First-principles data

| Formula | Symmetry | System | Functional | Remark | Result | measured |
|---|---|---|---|---|---|---|
| titanium monoselenide (TiSe) | - | (001) thin film, thickness ~9 Å, S replacing the outermost Se atoms | LDA | - | average DOS within approximately ±0.2 eV of the Fermi level 1.367 states/eV per atom; spin polarization near the Fermi level 6.29 %; largest atomic spin magnetic moment 0.272 μB | - |
| trigonal ordered Si0.5Ge0.5 (11-20) surface | P3m1, no. 156 | 7.9 Å slab, dangling bonds saturated with H | PBE+rVV10L | - | calculated electronic band gap 1.21 eV | Si0.5Ge0.5 (alloy, amorphous): optical gap 1.43 eV (film, hydrogenated a-Si,Ge:H, about 50 at.% Ge, magnetron sputtered, Tauc plot) |
| orthorhombic WTiRu2O8 | Cmm2, no. 35 | - | AM05 | - | average DOS within approximately ±0.4 eV of the Fermi level 0.380 states/eV per atom | - |
| Li3Sc2AlAs3I3 | P31m | (10-10) surface, 6.0 Å film | PET-OMat-S (machine-learned potential) | - | γ_surf 0.46 J/m² | - |
| wurtzite beryllium oxide | - | neutral O_i defect, supercell size: 36 atoms, chemical potential limit: Be-rich | MACE-MPA-0 (machine-learned potential) | - | ΔE_f 9.27 eV | - |
| hexagonal TiNbCN | P-6m2, no. 187 | neutral V_N defect (next to 1 Nb and 4 Ti), relative to the pure elements, supercell of 36 atoms | PBEsol | - | ΔE_f 3.36 eV | - |
| triclinic PdPtSe2S2 | P-1, no. 2 | - | TPSS | doubtful: it includes the strain energy of another functional's geometry | ΔE_f -0.17 eV/atom | - |
| monoclinic Pt4InSb (010) surface | C2/m, no. 12 | 4.0 Å thick layer | r²SCAN | doubtful: it includes the strain energy of another functional's geometry | γ_surf 1.46 J/m² | - |
| orthorhombic TiVO4 | Cmmm, no. 65 | - | r²SCAN | - | average DOS within approximately ±0.4 eV of the Fermi level 0.373 states/eV per atom; spin polarization near the Fermi level 99.63 %; largest atomic spin magnetic moment 1.041 μB | - |
| hexagonal iron palladium (FePd) | P6_3/mmc, no. 194 | - | LDA | - | magnetic moment per atom 1.54 μB/atom | Fe0.5Pd0.5 (alloy, Fm-3m): saturation moment per atom 1.604 μB |
| trigonal potassium hexafluorogermanate (10-10) surface | - | 9.7 Å thick layer | PBEsol | - | calculated minimum direct band gap 6.054 eV | - |
| trigonal InGaAlP3 | P3m1, no. 156 | - | PET-MAD-S 1.6 (machine-learned potential) | - | ΔE_f -0.51 eV/atom | - |